Formula	Symmetry	Case	Theory	Result	experiment
YAB (YAl3B4O12)	R32	at p = 16 GPa	hybrid DFT (HSE06)	theoretical VBM–CBM gap 7.56 eV	YAl3B4O12 (R32) at ambient pressure: optical gap = 7.29 eV (vacuum-ultraviolet transmission cutoff)
WAu3	Pmmn	uniaxial strain ε = +0.75% along [010]	OFR2	volume 16.7 Å³/atom	-
KLaZrSnO6	I-4	+2% biaxial strain in the (110) plane, other dimensions held	DFT (r2SCAN)	average nearest-neighbor distance 2.204 Å; shortest center-to-vertex distance in the K coordination polyhedron 2.803 Å; longest K–X distance (X = first-shell neighbor) 3.588 Å	-
alpha-N	Pa-3	-	r²SCAN+D3(BJ)	volume 19.7 Å³/atom	-
SrMg2Te3	P-3m1	-	DFT-PBEsol	volume 29.0 Å³/atom	-
Mg2LiAlSe4	I-42m	-	DFT-PBEsol	bulk modulus B0 43 GPa	-
wurtzite indium(III) arsenide	-	under biaxial strain of +0.8% in the (10-10) plane	SCAN+rVV10	volume 28.3 Å³/atom	unstrained InAs (F-43m): volume = 27.79 Å³/atom (diffraction)
RhPt8	I4/mmm	uniaxial strain ε = -1.5% along [001]	GFN1-xTB (tight binding)	energy relative to the unstrained structure 0.215 meV/atom; σ (uniaxial, tension positive) -0.340 GPa	-
SrCu	R-3m	ε_biax = +1.5% in the (0001) plane, all other strains zero	DFT-PBEsol	D(E) averaged from about 0.2 eV below to about 0.2 eV above EF 0.570 states/eV per atom; mean carrier speed at the Fermi energy 4.843 10⁵ m/s; energy relative to the unstrained structure 2.391 meV/atom; avg. in-plane stress (+ = tension) 1.145 GPa	-
LaOs2Hg2C	P4/mmm	-	DFT (r2SCAN)	D(E) averaged from about 0.2 eV below to about 0.2 eV above EF 0.650 states/eV per atom	-
δ-WN	P-6m2	-	DFT (r2SCAN)	volume 10.2 Å³/atom	volume = 10.23 Å³/atom (diffraction)
CdZrSi2O7	C2	-	DFT-PBEsol	electron effective mass m* 0.53 mₑ	-